Computed values

rMS-RPBEl gives ZnIr7 in Fm-3m, #225 a calculated VBM–CBM gap of 0.00 eV. MS-B86bl predicts that Nb2TiSi2 in P4/mbm, #127 has a calculated VBM–CBM gap of 0.00 eV. HSE06+D3 predicts that C8H8N18O8 in P-1, #2 has a calculated VBM–CBM gap of 2.95 eV. M06-2X predicts that Al2PSb in I-42d has a calculated VBM–CBM gap of 3.69 eV. rSCAN gives CsNa2VSe4 in I-42m a calculated VBM–CBM gap of 1.30 eV. hybrid DFT (HSE06) predicts that ZrScMg in I4mm, #107 has a calculated VBM–CBM gap of 0.00 eV. DFT (r2SCAN) predicts that KLaHf2O6 in Amm2 has a calculated VBM–CBM gap of 4.08 eV. WC gives GaZn2LiS4 in I-42m, #121 a calculated VBM–CBM gap of 2.36 eV. HSE06+D3 gives CH4N2Te in Pnma a calculated VBM–CBM gap of 3.68 eV. M08-SO predicts that CaLaAuSSe2 in Cmcm (at 6 GPa) has a calculated VBM–CBM gap of 4.00 eV. sX-LDA predicts that M'-yttrium tantalate in P2/c, #13 (sheared by +3.6% between the [100] and [010] axes) has a calculated VBM–CBM gap of 5.37 eV. In the lab, YTaO4 (P2/c) shows an optical gap of 5.1 eV (at an unstated temperature, from absorption and luminescence, on a powder). HSEsol predicts that scandium(III) selenide in Fddd, #70 (+2% biaxial (001) strain at constant perpendicular cell length) has a calculated VBM–CBM gap of 1.48 eV. When unstrained Sc2Se3 (Fddd) is measured, the band gap is 2.13 eV. TASK gives W2SSe3 in P3m1 a calculated VBM–CBM gap of 1.11 eV. HSE06+D3(BJ) gives SbAsTe3 in C2/m, #12 (remark: doubtful: the gap is so narrow that the bands may be crossed or inverted) a calculated VBM–CBM gap of 0.13 eV. hybrid DFT (HSE06) gives TiW2SiC4 in P3m1, #156 a calculated VBM–CBM gap of 0.00 eV. BEEF-vdW predicts that C8H8OSe2 in P-1, #2 (external pressure of 2 GPa) has a calculated VBM–CBM gap of 1.73 eV.